{"compound": "AuInTe4", "space_group": "#12", "system": "(001) in-plane biaxial strain of +3%, no out-of-plane cell relaxation", "method": "PBEsol", "remark": "without LO-TO splitting", "highest-frequency Γ mode without LO–TO splitting [cm⁻¹]": 167}
{"compound": "PtTe2 (platinum ditelluride)", "space_group": "#58", "method": "PET-OMat-S (machine-learned potential)", "V/N [Å3/atom]": 26, "lab value": "PtTe2 (P-3m1): volume 24.43 Å³/atom (diffraction)"}
{"compound": "ZrMo2S8", "space_group": "#12", "method": "HSE06+D3(BJ)", "N(E) within ~0.4 eV of E_F [states/eV per atom]": 0.097}
{"compound": "FeNi2Te4", "space_group": "C2/m", "system": "+3% biaxial strain in the (001) plane", "method": "BLYP", "N(E) within ~0.2 eV of E_F [states/eV per atom]": 0.879}
{"compound": "RbScTe2", "space_group": "R-3m", "method": "r2SCAN", "remark": "without LO-TO splitting", "highest-frequency Γ mode without LO–TO splitting [cm⁻¹]": 235}
{"compound": "Nb4V2C3", "space_group": "#157", "method": "HSE06", "bulk modulus [GPa]": 245}
{"compound": "C49 zirconium disilicide", "system": "-1% (001) biaxial strain", "method": "r²SCAN+rVV10", "N(E) within ~0.2 eV of E_F [states/eV per atom]": 0.205, "strain energy per atom [meV atom⁻¹]": 2.711, "average in-plane normal stress (+ tensile, − compressive) [GPa]": -2.682}
{"compound": "Y2ZnGeN4", "space_group": "#82", "system": "with the lattice vectors of Sc2ZnGeN4", "method": "HSE06", "remark": "without LO-TO splitting", "highest-frequency Γ mode without LO–TO splitting [cm⁻¹]": 802}